CdMgZnSSe2 (Cc), uniaxial strain ε = -0.75% along [010] / DFT (PBEsol) / V/N 24 Å^3/atom
CaPdPtGe2 (I-4m2) / BLYP / V/N 21 Å^3/atom
ScGaAl2N4 (Pmm2), +1% (001) biaxial strain / r2SCAN meta-GGA / V/N 12 Å^3/atom
CdZnS2 (P-4m2) / r2SCAN meta-GGA / V/N 22 Å^3/atom
MgCdPb2Sb4 (I-4) / r2SCAN meta-GGA / V/N 37 Å^3/atom
BaIrRhO6 (P312), +1% uniaxial strain along [0001] / HISS+SOC / V/N 15 Å^3/atom
FeRh2In (P4/mmm), under 12 GPa / SevenNet-l3i5 (machine-learned potential) / V/N 14 Å^3/atom
RbTaOI3Br (P1) / HSE06+D3(BJ) / V/N 31 Å^3/atom
Cs2Ag2ThS4 (C2/m) / PET-OMat-S (machine-learned potential) / V/N 29 Å^3/atom
Ag2CdGeS4 (I-4) / DFT-LDA / V/N 22 Å^3/atom
ZnWN2 (P63mc) / r2SCAN meta-GGA / V/N 11 Å^3/atom
Ca2Si3GeO10 (P-1) / MACE-MPA-0+D3(BJ) (machine-learned potential) / V/N 11 Å^3/atom
MgTa2O6 (Amm2) / DFT (PBEsol) / V/N 17 Å^3/atom [experimental value: MgTa2O6 (P42/mnm): volume = 11.38 Å³/atom (diffraction)]
Mg2Zn2S3Se (P3m1) / PET-OMat-S (machine-learned potential) / V/N 23 Å^3/atom
ZnAlPTe (R3m) / DFT-LDA / V/N 23 Å^3/atom
Na2TeSOF4 (Cm) / OFR2 / V/N 17 Å^3/atom
YHfB4 (P6/mmm), superlattice, 1/1 stacking / WC / V/N 11 Å^3/atom
Al4P3N (R3m) / r2SCAN-L / V/N 18 Å^3/atom
Hf2GaBi3 (P-4m2), at 3 GPa / rSCAN / V/N 23 Å^3/atom
NaLi2BiI6 (R3) / r2SCAN meta-GGA / V/N 36 Å^3/atom
MgWSe4 (C2/c) / SCAN+rVV10 / V/N 25 Å^3/atom
Cs2CdS2 (Ibam) / r2SCAN meta-GGA / V/N 35 Å^3/atom
Rb2KPdCl5F (Cm) / HSE06 hybrid DFT / V/N 28 Å^3/atom
Ta5MoN6 (P-6) / r2SCAN meta-GGA / V/N 11 Å^3/atom
Al8P4As3Sb (P3m1), uniaxial strain ε = -2.25% along [11-20] / DFT (PBEsol) / V/N 22 Å^3/atom
Nb4MoN5 (Amm2) / MACE-MPA-0 (machine-learned potential) / V/N 11 Å^3/atom
FeMn2Pt (P4/mmm) / PET-OMat-S (machine-learned potential) / V/N 13 Å^3/atom
Au2ZnSnS3Se (P1) / AM05 / V/N 22 Å^3/atom
SrInP (P3m1) / PET-OMat-S (machine-learned potential) / V/N 29 Å^3/atom
ZnAs2 (Pna21) / SCAN+rVV10 / V/N 23 Å^3/atom [experimental value: ZnAs2 (P21/c): volume = 23.29 Å³/atom (diffraction)]
In2Al5Sb4As3 (R3m) / N12 / V/N 27 Å^3/atom
beta-MoB (Cmcm), +1.6% (001) biaxial strain / rev-vdW-DF2 / V/N 11 Å^3/atom [experimental value: unstrained MoB (I41/amd): volume = 10.23 Å³/atom (diffraction)]